DFT results

ZrO$_2$ (space group P4$_2$/nmc), (001) in-plane biaxial strain of +2.4% by PET-OMAD-S (machine-learned potential) => mean atomic volume 11.5 Å^3/atom [experimental value: unstrained ZrO2 (P42/nmc): volume = 11.16 Å³/atom (diffraction)]
willemite-II Si$_3$N$_4$ (space group I-43d), +1.5% axial strain in the [001] direction by GGA-PBE => ρ 3.396 g cm⁻³, mean nearest-neighbor separation 1.757 Å, shortest Si–neighbor distance in the first coordination shell 1.756 Å, longest Si bond length in the first coordination shell 1.760 Å, ⟨ε$_⊥$⟩ -0.513 % [experimental value: unstrained Si3N4 (phase not stated): density = 3.2 g/cm³ (fiber)]
AsAlNSb (space group P3m1), keeping the InAlNSb lattice by PET-OMAD-S (machine-learned potential) => minimum optical phonon frequency ω$_{min}$ at the Γ point (imaginary modes negative) -173.4 cm^-1
NbBiLi$_2$O$_6$ (space group R3), (10-10) in-plane biaxial strain of -1% by GGA-PBE (remark: doubtful) => CBM effective mass 0.78 mₑ